- Dy2Cr2C3 (C2/m): r²SCAN energy of formation -0.4 eV/atom
- MnMoTeO6 (P2_12_12): r2SCAN+U+rVV10 largest atomic moment 4.20 μB, magnetisation 0.00 T, lead of parallel spins over the best other order -10 meV per magnetic atom
- Zn2Sn2SbAs3 (C2): r2SCAN+rVV10 volume 26 Å³/atom
- CdBeSe2 (Pna2_1): r2SCAN+rVV10 volume 22 Å³/atom
- orthorhombic BiTaO4: r2SCAN+rVV10 lattice thermal conductivity in its best direction at 300 K by the Boltzmann equation in r2SCAN 4.03 W/(m K)
- Sc3GeN2 (P6_3/mmc): r²SCAN phonon-limited resistivity at 300 K 33 μΩ cm
- Ca2Mn3O8 (C2/m): Meep, on r2SCAN+U with the gap of HSE06 wire-grid extinction ratio at 365 nm 0.4 dB, wire-grid transmittance at 365 nm 96 %
- Nb2VC3 (101) (C2/m): r²SCAN surface energy 1.5 J/m2
- CuInSnS4 (Imma): r²SCAN energy of formation -0.6 eV/atom
- Ga3AlO6 (R-3): r²SCAN calculated band gap 4.2 eV; vs experimental value: Al0.5Ga1.5O3 (alloy, monoclinic beta, C2/m): band gap 5.15 eV (film, XPS energy loss onset)
- CsCl-type ScCu: r²SCAN calculated band gap 0.0 eV; vs experimental value: band gap 0 eV (CsCl type, a metal, no gap)
- CuMnVO4 (Cmcm): r2SCAN+U+rVV10 largest atomic moment 4.18 μB, magnetisation 0.00 T, lead of parallel spins over the best other order -7 meV per magnetic atom
- LaSbTe (Pnma): r2SCAN+rVV10 net moment 0.0 μB/atom
- BaCdAsF (P4/nmm): r2SCAN+rVV10 net moment 0.0 μB/atom
- Ti2ZnGe3 (Amm2): r²SCAN net moment 0.0 μB/atom
- Fe8Co2Si (C2/m), (601) surface: r²SCAN work function 4.8 eV
- Cs2TcF6 (P-3m1): r²SCAN volume 19 Å³/atom; vs experimental value: volume 18.66 Å³/atom (200 K, diffraction)
- B2 TiCo (Pm-3m): r2SCAN+DMFT at 600 K with a fixed double counting, paramagnetic, from the conductivity under 0.5 eV plasma energy of the conductivity under 0.5 eV by DMFT 5.13 eV
- Ag2GeO3 (010) (P2_12_12_1): r²SCAN surface energy 0.8 J/m2
- CdZnTeSe (R3m): AMSET without the carriers' screening of phonons (r2SCAN's bands fitted to HSE06's, with spin-orbit coupling) mobility of holes at 600 K by AMSET 31 cm²/(V s), peak power factor with holes at 600 K by AMSET 9.2 μW/(cm K²), Seebeck coefficient with 10¹⁹ holes per cm³ at 600 K by AMSET 315 μV/K, peak figure of merit with holes at 600 K for an assumed lattice 0.34, mobility of holes at 600 K by AMSET along the second-best axis 42 cm²/(V s), rate at which polar phonons scatter holes in the pure crystal at 600 K 113.3 per ps
- SmZnAsO (P4/nmm): HSE06 with spin-orbit coupling where it matters, at 300 K (remark: without spin-orbit coupling) density-of-states mass of the electrons in HSE06 0.77 mₑ
- ZrTiW4 (F-43m): r²SCAN density 13.55 g/cm³, energy above competing phases 65 meV/atom, cohesive energy 7.08 eV/atom, states at Fermi level 0.38 per eV per atom
- Cu2ZnSiTeS3 (Pmn2_1): r²SCAN energy of formation -0.5 eV/atom
- CuCd2(PO4)2 (P-1): r2SCAN+U density 4.83 g/cm³, energy above competing phases -18 meV/atom
- CrTi2O5 (P-1): r2SCAN+U free path beyond which half of the heat is carried at 600 K by the Boltzmann equation in r2SCAN+U 22.4 nm, share of the heat-carrying phonons' scattering that is by four-phonon collisions at 600 K by the Boltzmann equation in r2SCAN+U 6.5 %
- Hg3V2O8 (Cmce): HSE06 calculated band gap 3.4 eV
- AgZnGaSe3 (Cm): an optimally tuned hybrid (PBE-based) tuned share of exact exchange at short range 32.1 %, spread of the Wannier function that it's tuned on 2.53 Å²
- Cu2ZnGeSe2S2 (Pmn2_1): r2SCAN with independent particles and HSE06's gap, where absorption reaches 1 per μm photon energy at which absorption reaches 1 per μm 1.63 eV
- ScNi4P3 (Pnma), wavelength: 633, thickness: 10: r²SCAN yellowness b* 4, chroma C* 4, share of sunlight that a flat surface absorbs 45 %, transmittance of daylight through a film 10 nm thick 28 %, width of the hyperbolic range of photon energy 0.00 eV, contrast of the reflectance between polarisations at 633 nm 14 points
- RuGa2 (Fddd): derived from AMSET without the carriers' screening of phonons (r2SCAN's bands fitted to HSE06's, with spin-orbit coupling), and from the phonons' Boltzmann equation (r2SCAN+rVV10) peak figure of merit with holes at 600 K for the lattice scaled from 300 K 0.208
- Cu2BeSiS4 (I-42m): r²SCAN density 3.66 g/cm³, energy above competing phases 35 meV/atom, cohesive energy 4.21 eV/atom
- ScRuZn2 (211) (Fm-3m): r²SCAN surface energy 1.2 J/m2